First-principles data

When Ga$_{2}$AlN$_{3}$ in Pm is calculated with optB86b-vdW, the calculated largest gap near E$_{F}$ is 2.439 eV and the calculated electronic gap between occupied and empty levels is 2.439 eV. Experiment gives Ga2AlN3 (alloy, P63mc) a band gap of 4.09 eV (film, photoluminescence peak).

When a Si-for-Ga substitution in Pt$_{3}$GaO$_{8}$ in R$\bar{3}$m (1 out of 4) is calculated with HSE03, the density of states within about 0.4 eV of the Fermi energy is 0.446 states/eV per atom.

We ran r2SCAN on a neutral Zr vacancy in ZrNbB2 in Amm2 (28-atom cell, from the pure elements) and found that its E$_{form}$ is 5.26 eV.

When the (001) surface plane of ScZr$_{2}$Bi in Cmcm (film 4.3 angstroms in thickness) is calculated with HSE06, the density of states within about 0.2 eV of the Fermi energy is 0.924 states/eV per atom.

When the neutral vacancy in Rh (27-atom supercell, elemental reference states) is calculated with GFN1-xTB (tight binding), the E$_{form}$ is 0.83 eV. When Rh (Fm-3m) is measured, the vacancy formation energy is 1.71 eV.

When ordered In$_{0.125}$Ga$_{0.875}$As$_{0.0625}$P$_{0.9375}$ in Pm is calculated with evGW@r²SCAN, the calculated largest gap near E$_{F}$ is 1.955 eV and the calculated electronic gap between occupied and empty levels is 1.955 eV.

We ran r2SCAN on V$_{5}$Mo$_{7}$ in C2/m and found that its cell volume per atom is 14.6 Å^3/atom.

We ran rev-vdW-DF2 on beta-As$_{2}$Te$_{3}$ in R$\bar{3}$m and found that its calculated electronic gap between occupied and empty levels is 0.171 eV.